First-principles data

Crystal & Space group & System & Theory & Remark & Result & experiment \\
\hline
defect chalcopyrite HgGa2Se4 & I-4 & Ti substituting for Ga (site 1 of 2), 25% Ti & hybrid DFT (HSE06) & - & computed ε(lowest unoccupied) − ε(highest occupied) 0.800 eV; net magnetic moment of the simulation cell (spin only) 0.999 μ_B; largest local spin magnetic moment μ_spin 0.852 μ_B & - \\
AsClLuTl & #160 & - & SevenNet-0+D3(BJ) (machine-learned potential) & without LO-TO splitting & highest-frequency Γ mode without LO–TO splitting 199 cm^-1 & - \\
CsCl-type TaW & - & neutral Ta-site vacancy, 32-atom cell, Ta-rich & DFT (PBE) & doubtful & defect formation energy 4.82 eV & - \\
CdClHO(11-20) & #186 & 7.3 Å film & DFT (PBEsol) & - & E_vac − E_VBM 7.19 eV & - \\
iridium oxide (IrO2) & #136 & neutral O self-interstitial, 24-atom cell & LAK & - & D(E) averaged from about 0.4 eV below to about 0.4 eV above EF 0.456 states/eV per atom & - \\
HfGeO4 & Cmmm & N substituting for O (next to 1 Ge and 2 Hf), 3.12% N & DFT (PBE) & - & net magnetic moment of the simulation cell (spin only) 1 μ_B; largest local spin magnetic moment μ_spin 0.486 μ_B & - \\
gold antimonide (AuSb2) & #205 & neutral antisite Sb on the Au sublattice, 24-atom cell, Au-rich & DFT (PBEsol) & doubtful: it includes the strain energy of another functional's geometry & defect formation energy 0.51 eV & - \\
zinc-blende BP & #216 & - & PBEsol+D3(BJ) & - & mean atomic volume 11.3 Å3/atom & volume = 11.68 Å³/atom (diffraction) \\